DFT results

| crystal | space group | case | experiment | theory | remark | result |
|---|---|---|---|---|---|---|
| CoGeRuSi | Pmn21, no. 31 | - | - | DFT (PBEsol) | - | density of states within about 0.2 eV of the Fermi level 0.605 states/eV per atom; spin polarisation near the Fermi level -15.55 %; largest spin moment on one atom 0.469 μB |
| cubic PbTiO3 | Pm-3m | started as Pm-3m | - | PBE0 | - | calculated band gap 3.44 eV |
| ordered GaSe0.875S0.125 | Cm, no. 8 | - | - | vdW-DF | - | calculated smallest direct gap 0.982 eV |
| PbSiCSn | P3m1 | - | - | DFT (PBEsol) | - | density of states within about 0.2 eV of the Fermi level 0.305 states/eV per atom; mean Fermi velocity 7.929 10⁵ m/s |
| Al2PtTi | Fm-3m, no. 225 | at 4.5 GPa | - | DFT (PBEsol) | - | density of states within about 0.2 eV of the Fermi level 0.683 states/eV per atom; mean Fermi velocity 2.805 10⁵ m/s; spin polarisation near the Fermi level 62.54 % |
| Ba2O6SnTi | Amm2, no. 38 | +1% uniaxial strain along [001] | - | DFT (r2SCAN) | - | calculated smallest direct gap 3.211 eV |
| ZrTi3Si3Ge | Pm | - | - | PET-OMAD-S (machine-learned potential) | - | shear modulus (Hill average) 88.00 GPa; Young's modulus (Hill average) 217.8 GPa; Poisson's ratio (Hill average) 0.237; longitudinal speed of sound in a polycrystal 6.979 km/s; transverse speed of sound in a polycrystal 4.097 km/s; elastic Debye temperature 542.2 K |
| AlN | F-43m, no. 216 | +0.75% uniaxial strain along [111] | AlN (F-43m): smallest direct gap = 5.93 eV (film, spectroscopic ellipsometry) | GW (G₀W₀@PBE) | - | calculated smallest direct gap 5.508 eV |
| Ca3I8Sn | P3m1, no. 156 | - | - | DFT (LDA) | - | mean electron mass 0.37 m_e |
| Na2FeO4 | Cmcm | no spin | - | DFT (PBE) | - | volume 14.1 Å³/atom |
| O4ScTa | P-4m2, no. 115 | at 9 GPa | - | HSEsol | - | calculated smallest direct gap 4.441 eV |
| GdIr4Sn6 | I-42m, no. 121 | - | - | PBE+U | - | largest spin moment on one atom 6.940 μB |
| L12-ordered AgCu3 | - | +1% biaxial strain in the (001) plane | - | EAM (force field) | - | energy relative to the unstrained cell 0.971 meV/atom; mean in-plane stress, positive in tension 1.129 GPa |
| Sn3ZnO4 | P4mm | - | - | vdW-DF-cx | - | hole mass (harmonic mean over directions) 0.960 m_e |
| CuInTe2 | P3m1, no. 156 | - | - | DFT (PBE) | - | elastic constant C44 12.29 GPa |
| O4SiTi | P2, no. 3 | -1.5% biaxial strain in the (001) plane | - | rigid-ion Morse (force field) | - | volume 15.1 Å³/atom |
| IrMn6Pd | P-6m2, no. 187 | +1.6% uniaxial strain along [0001] | - | PET-OMAD-S (machine-learned potential) | - | volume 11.4 Å³/atom |
| hcp Fe | P63/mmc | - | - | DFT (PBE) | not the ground state; doubtful | density of states within about 0.2 eV of the Fermi level 1.270 states/eV per atom; mean Fermi velocity 3.497 10⁵ m/s |
| Al2Cu4Pt | R3m, no. 160 | - | - | EAM (force field) | - | lowest optical phonon at the zone centre (negative if imaginary) 37.51 cm⁻¹ |
| Au2GaSb | Pmn21, no. 31 | on the lattice of Pt2GaSb | - | MS2 | - | density of states within about 0.2 eV of the Fermi level 0.373 states/eV per atom |
| HfN2W | P-6m2, no. 187 | -1.5% uniaxial strain along [1-100] | - | DFT (PBE) | - | density of states within about 0.2 eV of the Fermi level 0.341 states/eV per atom |
| Ag3Cu3Sn2 | Amm2, no. 38 | +1.6% biaxial strain in the (001) plane, other dimensions held | - | DFT (PBEsol) | - | mean distance to the nearest neighbour 2.729 Å; shortest distance from Ag to its first shell of neighbours 2.745 Å; longest distance from Ag to its first shell of neighbours 3.075 Å |
| HfSe8Sn3 | I-42m, no. 121 | - | - | SevenNet-l3i5 (machine-learned potential) | - | lowest optical phonon at the zone centre (negative if imaginary) -35.30 cm⁻¹ |
| Cl3GeI3InTl | R3m, no. 160 | - | - | rev-vdW-DF2 | - | calculated band gap 0.00 eV |